Simulation summary

* tungstia (space group R3c): hybrid DFT (HSE06) calculated minimum direct band gap 3.55 eV [experiment: WO3 (P21/c): smallest direct gap = 3.5 eV (direct optical gap, photoelectrochemical)]
* β-beryllium monoxide: PBEsol, at 300 K with vibrations V(300 K) from PBEsol including phonons 7.25 Å^3/atom [experiment: volume = 6.97 Å³/atom (diffraction)]
* Cs2AlBS4 (space group P-1): DFT (r2SCAN) net magnetization 0.00 Bohr magnetons per atom
* silicon diiodide (space group R-3m): r2SCAN+D4 density 4.47 g/cm^3, decomposition energy ΔEd (compound minus competing phases) 332 meV per atom